First-principles data

Formula	Space group	System	Functional	Remark	Result	measured
W₂Mo₂SeTe₇	P3m1	+1% [11̄00] uniaxial strain	GW (G0W0@r2SCAN)	-	theoretical minimum direct energy gap 0.808 eV	-
C₅H₆N₂O₄	P1̄	biaxial ε_∥ = +2%, (010) plane	LDA	-	theoretical minimum direct energy gap 3.155 eV	-
Na2ScBiSe2S2	P2/m	+1.5% biaxial strain in the (001) plane	LC-ωPBE	-	theoretical minimum direct energy gap 6.996 eV; median energy of optical excitations 10.04 eV	-
cotunnite HfO₂	Pnma	+3% (001) biaxial strain, out-of-plane dimension fixed	PBEsol	-	theoretical minimum direct energy gap 3.295 eV	unstrained HfO2 (phase not stated): smallest direct gap = 5.9 eV
Sn3Cd3SSe5	P3m1	on the lattice of Pb3Cd3SSe5	HSE06	-	theoretical minimum direct energy gap 1.460 eV	-
Al2Se3	Pna21	at 6 GPa	HSE06	-	theoretical minimum direct energy gap 1.730 eV	Al2Se3 (wurtzite, P63mc) at ambient pressure: band gap = 3.1 eV (298 K)
ordered Hf₀.₇₅Ti₀.₂₅O₂	R3̄m	P = 8 GPa	HSE06	-	theoretical minimum direct energy gap 3.768 eV	-
Cu₂SiSe₃	Cc	-	HSE06	-	theoretical minimum direct energy gap 1.435 eV	-
Pb3Zn3S2Se4	Cm	-	HSEsol	-	theoretical minimum direct energy gap 1.726 eV	-
post-aragonite CaCO3	Pmmn	at 4 GPa	DD-RSH-CAM	-	theoretical minimum direct energy gap 8.824 eV	-
Sr₂Ni₃O₈	C2/m	-	HSE06	-	theoretical minimum direct energy gap 2.541 eV	-
CaPb₂Te₃	Immm	+0.5% [010] uniaxial strain	HSE06	-	theoretical minimum direct energy gap 1.907 eV	-
CoPSe	P2₁/c	-	r2SCAN	-	theoretical minimum direct energy gap 0.801 eV	-
Ag₄Zn₂Si₂SeSTe₆	P1	-	HSE06	-	theoretical minimum direct energy gap 0.839 eV	-
Sn₆SiO₈	F4̄3m	-	HSE06	-	theoretical minimum direct energy gap 2.613 eV	-
Pb3Cd2S5	I4/mmm	+1.5% biaxial strain in the (100) plane, other dimensions held	HISS+SOC	-	theoretical minimum direct energy gap 0.952 eV; hole effective mass (harmonic mean over directions) 0.231 m_e	-
AgCdGaTe₂Se	Cc	biaxial ε_∥ = +1.5%, (100) plane	PBEsol0	-	theoretical minimum direct energy gap 1.501 eV	-
SbNO	I2₁2₁2₁	-4.5% [001] uniaxial strain	LDA	-	theoretical minimum direct energy gap 1.362 eV	-
BaPbHf₂O₆	Fm3̄m	-	DD-PBE0	-	theoretical minimum direct energy gap 4.791 eV	-
BaSrCa₂Bi₂O	I4mm	-	HSE06	-	theoretical minimum direct energy gap 1.207 eV; hole effective mass (harmonic mean over directions) 0.230 m_e	-
ordered Sc₀.₆Ga₀.₄N	I4̄m2	biaxial ε_∥ = -2.4%, (001) plane	HSE06	-	theoretical minimum direct energy gap 2.989 eV	-
BaNb₂O₆	Pmma	biaxial ε_∥ = +0.8%, (010) plane	LDA	-	theoretical minimum direct energy gap 2.387 eV	unstrained BaNb2O6 (C2221): band gap = 3.84 eV (powder, diffuse reflectance)
CsTaF₆	R3̄	-	HSE06	doubtful: it relaxed to a cell whose proportions differ from the given one's by over 8%	theoretical minimum direct energy gap 8.719 eV	-
Pb₄SSe₂Te	F222	-	r2SCAN	-	theoretical minimum direct energy gap 0.442 eV	-
Au₂InAsSe₄	I4̄	-	HSE12s	-	theoretical minimum direct energy gap 1.283 eV	-
CuNb13O33	C2/m	+4.5% biaxial strain in the (100) plane	HSE06	-	theoretical minimum direct energy gap 2.518 eV; strain energy 45.91 meV per atom; average in-plane normal stress (+ tensile, − compressive) 10.44 GPa	-
Al₂BAs₃	Imm2	shear strain of +2.25% between the [001] and [100] directions	r2SCAN+D3(BJ)	-	theoretical minimum direct energy gap 1.339 eV	-
In₂AlPAs₂	Pm	-	HSE06	-	theoretical minimum direct energy gap 1.100 eV	-
Rb₂SiSb₂	Ibam	-	LDA	-	theoretical minimum direct energy gap 0.775 eV	-
wurtzite-derived Zn₂PN₃	-	biaxial ε_∥ = -1%, (001) plane	DSH	-	theoretical minimum direct energy gap 5.605 eV	-
C₂H₆Cl₂SO	P2₁	-	HSE06+D3(BJ)	-	theoretical minimum direct energy gap 3.734 eV	-
SeO2	Pmc21	-2% biaxial strain in the (010) plane	DSH	-	theoretical minimum direct energy gap 6.836 eV; median energy of optical excitations 10.16 eV	-